crystal  symmetry  case  method  calculated minimum vertical band gap [eV]  experiment
Ge2SiN4  #9  -  HSE06@PBE  4.252  -
AlCl3  Pm-3m  -  GW (G₀W₀@PBE)  3.499  -
ordered W0.25Mo0.75Te2  #25  (010) plane strained biaxially by -0.8%  HSE06@PBE  1.222  -
cadmium indate  #227  keeping the ZnIn2O4 lattice  HSEsol  2.728  -
ordered WS0.5Se1.5  #156  -1.5% strain applied along the [1-100] axis  GFN1-xTB (tight binding)  1.767  -
tetragonal hafnium dioxide  -  -  GW (G₀W₀@PBEsol)  6.342  HfO2 (monoclinic, P21/c): smallest direct gap 5.61 eV (powder, 300 K, diffuse reflectance)
Ba2SrO3  P-3m1  -  GW (G₀W₀@PBE)  3.795  -
MgZn7S6Se2  P3m1  +1.5% biaxial strain in the (0001) plane  r²SCAN  2.149  -
potassium scandium molybdate  #164  at a pressure of 1.5 GPa  r²SCAN  4.157  -
zinc-blende GaN  F-43m  +2% biaxial strain in the (001) plane  LDA (VWN)  1.539  unstrained GaN (zincblende, F-43m): band gap 3.3 eV (0 K, direct)
InGaAsSb  #156  [0001], [1-100] shear strain component = +3%  HSEsol  0.345  -
Ag2TaNbO6  R-3  -1% uniaxial strain along [0001]  HSE06@PBE  3.543  -
Ga5P2AsSb2  #8  -  HSE06@PBE  1.094  -
zinc metastannate  #12  at a pressure of 6 GPa  GLLB-SC  2.787  ZnSnO3 (R-3) at ambient pressure: band gap 3.7 eV (powder, optical absorption)
sodium hexafluoroantimonate(V)  #225  -  GLLB-SC  9.402  -
GaAlAsP  #24  -  HSE  2.237  -